First-principles data

Calculations on ZrAgZnIn [P4mm, no. 99] with DFT (PBEsol) (remark: without LO-TO splitting) yield a top zone-centre optical mode of 192 cm-1.
With RPA@r2SCAN, we obtain for Ti3Au [P4/mmm, no. 123] a ΔHf of -0.24 eV per atom.
Calculations on Nb2Ta3 [C2/m, no. 12] with DFT (PBEsol) yield an average volume per atom of 17.6 A^3/atom.
Calculations on CuAl2-type Fe2B with HSE03 yield an average DOS within approximately ±0.2 eV of the Fermi level of 0.333 states/eV per atom, a spin polarisation of the electronic states near the Fermi level of -19.53 % and a maximum spin magnetic moment on a single atom of 2.928 Bohr magnetons. Experiment gives Fe2B (I4/mcm) an ordered moment of 1.9 μB (tetragonal CuAl2-type, for Fe).
Calculations on MgPt2Al [I4/mmm, no. 139] with DFT (PBEsol) yield an average volume per atom of 14.7 A^3/atom.
With MS-B86bl, we obtain for CuAu-ordered CuAlS2 a calculated bandgap energy of 1.82 eV. In the lab, CuAlS2 (chalcopyrite) shows a band gap of 3.5 eV (approximate).
Calculations on RbAlSi [P-6m2] with MS2 yield a calculated minimum direct energy gap of 0.933 eV.
With MACE-MPA-0 (machine-learned potential), we obtain for LiAgMgSiSe3Te [P1, no. 1] a lowest q = 0 optical phonon frequency ν_opt (minus sign if imaginary) of 45.54 cm-1.
With DFT (LDA), we obtain for Sc2N [P63mc, no. 186] (+2.4% biaxial strain in the (11-20) plane) an average volume per atom of 15.8 A^3/atom.
Calculations on SrGeSe2 [Cm, no. 8] with LAK yield a calculated minimum direct energy gap of 1.714 eV.
With DFT (r2SCAN), we obtain for Ta2MoC2Si [I4mm, no. 107] a volumetric mass density of 10.51 g/cm³, a nearest-neighbor distance averaged over all atoms of 2.209 Å, a lattice parameter a of 3.043 Å, a c lattice constant of 17.41 Å and a mean distance d_avg of the 5 nearest atoms from the Mo site of 2.183 Å.
With DFT (r2SCAN), we obtain for Sr2Sb2O2S3 [C2/m] (+2.4% biaxial strain in the (001) plane) a calculated minimum direct energy gap of 1.351 eV. In experiments on unstrained Sr2Sb2O2S3 (P21/c), the band gap is 2.44 eV (powder, diffuse reflectance).